Calculated properties

Crystal  Functional  Volume [Å³ per atom]  lab value
vacancy-ordered layered perovskite Cs₃Bi₂Br₉  DFT (PBE)  42.2  volume = 38.79 Å³/atom (diffraction)
CdI2-type TiTe₂  PBE0  29.2  volume = 26.76 Å³/atom (diffraction)